Simulation summary

Crystal & Space group & System & Functional & Remark & Calculated smallest direct gap [eV] & experiment \\
\hline
1T-HfSe2 & P-3m1 & +2.4% shear strain between [11-20] and [0001] & GW (G0W0@PBE) & - & 2.027 & unstrained HfSe2 (1T, P-3m1): smallest direct gap = 2.02 eV (reflectivity) \\
trigonal GeSb$_{4}$Te$_{7}$ & - & +0.5% [0001] uniaxial strain & HSE06@PBE & doubtful: the step to a band edge, which was taken from another method's bands, may not hold here & 0.304 & - \\
Ag2TeO3 & C2/m & -1% uniaxial strain along [100] & HSE06@PBE & - & 2.475 & - \\
VInO$_{4}$ & I4$_{1}$/a & in the YVO$_{4}$ lattice & B3LYP & - & 3.407 & - \\
ordered Sn$_{0.5}$Ge$_{1.5}$SiN$_{4}$ & Imm2 & (001) plane strained biaxially by +1% & HSE06@PBE & - & 3.353 & - \\
Al$_{2}$B$_{2}$N$_{2}$AsP & P-6m2 & under +2.4% shear between [11-20] and [0001] & TASK & - & 0.392 & - \\
Nb2O5 & Pmmn & - & HSE06@PBE & - & 4.920 & Nb2O5 (orthorhombic, Pbam): band gap = 3.5 eV \\
half-Heusler SnPdZr & - & - & GW (G0W0@PBE) & - & 1.587 & - \\